Crystal, Space group, System, experiment, Functional, Remark, Calculated band gap [eV]
Ca₂Rh₃As, R3̄m, -, -, TPSS, -, 0.00
chalcopyrite magnesium silicon phosphide, -, constrained to the CdSiP₂ lattice, "unstrained MgSiP2 (chalcopyrite, I-42d): band gap 2.34 eV (UV-vis-NIR transmittance)", MS1, -, 2.08
Pt₂AgAu, P2/m, "(001) plane strained biaxially by +2%, remaining dimensions unchanged", -, DFT (PBEsol), -, 0.00
bcc sulfur hexafluoride, Im3̄m, at 8 GPa, -, HISS, -, 11.11
B3N2P, I-4m2, at 10 GPa, -, DFT (PBEsol), -, 0.99
AgCuCdGeS₄, I4̄, -, -, MN12-L, -, 0.62
LaZrTaO₆, P4₂nm, -, -, AM05, -, 3.14
Al3B2P3As2, R3m, "+1.5% biaxial strain in the (0001) plane, other dimensions held", -, revTPSS, -, 0.61
rock-salt TiN, Fm-3m, "+2.4% biaxial strain in the (111) plane, other dimensions held", "unstrained TiN (rock-salt (B1), Fm-3m): band gap 0 eV (a metal, no gap)", hybrid DFT (HSE06), -, 0.00
CsSrH₂F, P4/mmm, -, -, DD-PBE0, -, 5.31
chalcopyrite cadmium germanium arsenide, -, -, band gap 0.57 eV, B1WC, "doubtful: the run may have ended in a false, metastable or unconverged electronic or spin state", 0.21
MnFeAl₂, P4/mmm, -, -, LDA (VWN), -, 0.00
Ba₅Bi₂OSe, P4/mmm, -, -, hybrid DFT (HSE06), -, 1.03
CsAgS, P4/nmm, -, -, revTPSS, -, 1.00
L11-ordered AuCu, -, -, -, r2SCAN+D3(BJ)-ATM, -, 0.00
CuCNS, P63mc, +5.4% shear strain between [0001] and [1-100], unstrained CuCNS (P63mc): band gap 3.6 eV, DFT-LDA, -, 2.20
CoNiVSi₃, I2₁2₁2₁, -, -, DFT (PBEsol), doubtful: the gap is so narrow that the bands may be crossed or inverted, 0.09
Pd3InSnSe2, R-3m, -, -, DFT-LDA, -, 0.00
zincblende Si₀.₅Ge₀.₅, -, +0.75% [110] uniaxial strain, "Si0.5Ge0.5 (alloy, amorphous): optical gap 1.43 eV (film, hydrogenated a-Si,Ge:H, about 50 at.% Ge, magnetron sputtered, Tauc plot)", DFT (r2SCAN), -, 0.70
CaPdBi₂O₆, R3, -, -, hybrid DFT (HSE06), -, 2.31
RaAu₂Cl₆, Immm, -, -, DFT (PBEsol), -, 0.00
Ta₃Co₂Cu, P3̄m1, -, -, hybrid DFT (HSE06), -, 0.00
SrSb₂HfO₆, R3, -, -, hybrid DFT (HSE06), -, 4.65
cobalt monoboride, P6̄m2, -, "CoB (Pnma): band gap 0 eV (a metal, no gap)", PBEsol+SOC, -, 0.00